{"compound": "ordered LaSc0.5Al0.5N2", "space_group": "No. 160", "method": "DFT-PBEsol", "theoretical density [g/cc]": 6.164, "mean nearest-neighbour (NN) spacing [angstrom]": 2.339, "lattice parameter a [angstrom]": 3.374, "unit cell dimension c [angstrom]": 33.27, "mean La-site bond distance (CN = 6) [angstrom]": 2.527}
{"compound": "ThAu2Ge2", "space_group": "P4/nmm", "system": "on the lattice of ThPt2Ge2", "method": "DFT-r2SCAN", "remark": "doubtful", "density of states within about 0.2 eV of the Fermi energy [states/eV per atom]": 0.275}
{"compound": "AsNbO4", "space_group": "No. 33", "system": "uniaxial strain ε = +2.4% along [001]", "method": "DFT-PBEsol", "calculated energy band gap [eV]": 2.72}
{"compound": "Fe3MnNiPt", "space_group": "No. 99", "method": "DFT-PBEsol", "remark": "doubtful", "density of states within about 0.2 eV of the Fermi energy [states/eV per atom]": 0.886, "spin polarization P close to the Fermi level [%]": -2.84, "largest local spin magnetic moment μ_spin [Bohr magnetons]": 2.621}
{"compound": "ZrTi2VSi4", "space_group": "Pmm2", "system": "on the lattice of TaTi2VSi4", "method": "BLYP", "remark": "doubtful: the k-mesh, or the interpolation on it, may be too coarse", "density of states within about 0.2 eV of the Fermi energy [states/eV per atom]": 0.617}
{"compound": "Mg3Eu2Sb4", "space_group": "Cmce", "method": "PBE+U", "mean atomic volume [Å3/atom]": 27.6}
{"compound": "ordered Si0.5Ge0.5", "space_group": "No. 25", "method": "SevenNet-l3i5 (machine-learned potential)", "E_form [eV per atom]": 0.01}
{"compound": "alpha-MoSi2", "space_group": "I4/mmm", "system": "+2.4% uniaxial strain along [001]", "measured": "unstrained MoSi2 (I4/mmm): volume = 13.42 Å³/atom (diffraction)", "method": "PET-MAD-S 1.6 (machine-learned potential)", "mean atomic volume [Å3/atom]": 13.5}
{"compound": "WC-type vanadium carbide", "system": "-2% (0001) biaxial strain", "method": "DFT-r2SCAN", "magnetic moment per atom [μB per atom]": 0.40}
{"compound": "ordered NaGaS0.25Se1.75", "space_group": "No. 156", "method": "DFT-r2SCAN", "remark": "doubtful: it includes the strain energy of another functional's geometry", "E_form [eV per atom]": -0.19}
{"compound": "ZrHfO4", "space_group": "Cmmm", "method": "PET-OMAD-S (machine-learned potential)", "mean atomic volume [Å3/atom]": 12.5}
{"compound": "sodium bismuth titanate (NaBiTi2O6)", "space_group": "No. 146", "system": "+1.6% [0001] uniaxial strain, lateral dimensions fixed", "measured": "unstrained Na0.5Bi0.5TiO3 (alloy, R3c): optical gap = 3.03 eV (ceramic, direct-gap Tauc extrapolation, UV-visible Tauc plot)", "method": "DFT-HSE06", "calculated direct band gap [eV]": 4.252}
{"compound": "ordered Sn0.25Ge0.75Se0.25Te0.75", "space_group": "No. 8", "system": "+2% (001) biaxial strain", "method": "DFT-PBE", "lattice parameter a [angstrom]": 14.49, "length of lattice vector b [angstrom]": 4.316, "unit cell dimension c [angstrom]": 7.543, "theoretical density [g/cc]": 5.746, "mean nearest-neighbour (NN) spacing [angstrom]": 2.842, "d_min(Te–first shell) [angstrom]": 2.854}
{"compound": "NbMo3S8", "space_group": "P-6m2", "method": "WC", "density of states within about 0.4 eV of the Fermi energy [states/eV per atom]": 0.191}
{"compound": "infinite-layer CaFeO2", "space_group": "No. 123", "method": "DFT-PBE", "magnetic moment per atom [μB per atom]": 0.74}
{"compound": "MnRbTe2", "space_group": "No. 119", "method": "DFT-r2SCAN", "density of states within about 0.2 eV of the Fermi energy [states/eV per atom]": 0.373, "Fermi velocity averaged over the Fermi surface [10⁵ m/s]": 4.226, "spin polarization P close to the Fermi level [%]": 100, "largest local spin magnetic moment μ_spin [Bohr magnetons]": 3.956}
{"compound": "C2TaV", "space_group": "No. 187", "method": "optB88-vdW", "remark": "doubtful", "Fermi velocity averaged over the Fermi surface [10⁵ m/s]": 3.549}
{"compound": "ClCoNiP", "space_group": "No. 156", "method": "revPBE", "remark": "doubtful", "density of states within about 0.2 eV of the Fermi energy [states/eV per atom]": 0.389, "spin polarization P close to the Fermi level [%]": -26.79}
{"compound": "ordered Sn0.25Ge0.75Se", "space_group": "No. 6", "system": "uniaxial strain ε = +0.75% along [010]", "method": "GW (G0W0@PBE)", "calculated direct band gap [eV]": 1.063}
{"compound": "hexagonal gallium telluride", "method": "PBE+D4", "density of states within about 0.2 eV of the Fermi energy [states/eV per atom]": 0.018}
{"compound": "BN2Sb", "space_group": "No. 187", "system": "in the unit cell of AlBN2", "method": "rev-vdW-DF2", "density of states within about 0.2 eV of the Fermi energy [states/eV per atom]": 0.250}
{"compound": "AgTi", "space_group": "No. 221", "method": "vdW-DF-cx", "magnetic moment per atom [μB per atom]": 0.48}
{"compound": "orthorhombic lanthanum scandate", "system": "uniaxial strain ε = +3% along [100]", "method": "MACE-MPA-0 (machine-learned potential)", "remark": "without LO-TO splitting", "highest Γ-point phonon frequency [cm-1]": 610}
{"compound": "hcp nickel", "system": "-2.4% (11-20) biaxial strain", "measured": "unstrained Ni (Fm-3m): ordered moment = 0.6 μB (for Ni, reduced to saturation at 0 K)", "method": "DFT-PBE", "density of states within about 0.2 eV of the Fermi energy [states/eV per atom]": 1.932, "Fermi velocity averaged over the Fermi surface [10⁵ m/s]": 2.144, "spin polarization P close to the Fermi level [%]": -82.75, "largest local spin magnetic moment μ_spin [Bohr magnetons]": 0.673}
{"compound": "Ruddlesden-Popper Sr2TiO4", "space_group": "I4/mmm", "system": "+0.75% biaxial strain in the (100) plane", "method": "rigid-ion Morse (force field)", "lowest zone-centre optic mode frequency (negative when imaginary) [cm-1]": 106.9}
{"compound": "ordered Ge0.5Si0.5O2", "space_group": "No. 166", "method": "SevenNet-l3i5 (machine-learned potential)", "mean atomic volume [Å3/atom]": 19.2}
{"compound": "BCZr2", "space_group": "No. 123", "method": "DFT (LDA)", "remark": "doubtful: it includes the strain energy of another functional's geometry", "E_form [eV per atom]": -0.64}
{"compound": "cubic strontium titanate", "measured": "volume = 11.85 Å³/atom (diffraction)", "method": "DFT-PBEsol", "mean atomic volume [Å3/atom]": 11.9}
{"compound": "GaAlB2N4", "space_group": "Amm2", "system": "+2% uniaxial strain along [100], other dimensions held", "method": "vdW-DF-cx", "E(ε) − E(0) [meV atom⁻¹]": 5.361, "uniaxial normal stress (compression negative) [GPa]": 9.995}
{"compound": "N2NbZr", "space_group": "No. 123", "system": "-1.5% (001) biaxial strain", "method": "DFT-PBEsol", "density of states within about 0.2 eV of the Fermi energy [states/eV per atom]": 0.405, "Fermi velocity averaged over the Fermi surface [10⁵ m/s]": 8.994, "E(ε) − E(0) [meV atom⁻¹]": 12.68, "mean in-plane stress σ∥ (positive = tensile) [GPa]": -12.01}
{"compound": "Mg2OsH6", "space_group": "Fm-3m", "system": "+3% biaxial strain in the (111) plane", "method": "GW (G0W0@PBE)", "calculated energy band gap [eV]": 4.54}
{"compound": "Al3N6Sc2Y", "space_group": "No. 12", "method": "PET-OMAD-S (machine-learned potential)", "bulk modulus B0 [GPa]": 196}